We ran PET-OMat-S (machine-learned potential) on Hf2ZrSi3N8 (space group P1) and found that its cell volume per atom is 11.9 Å³/atom.
When MgCd2ZnTe2Se2 (space group #1) is calculated with MACE-MPA-0 (machine-learned potential), the cell volume per atom is 30.8 Å³/atom.
When Ga2S3 (space group R-3) is calculated with r2SCAN meta-GGA, the cell volume per atom is 18.7 Å³/atom. Experiment gives Ga2S3 (Cc) a volume of 21.34 Å³/atom (294 K, diffraction).
When YCl3 (space group #12) is calculated with PBE+D3(BJ), the cell volume per atom is 30.2 Å³/atom. Measurements on it find a volume of 31.05 Å³/atom (diffraction).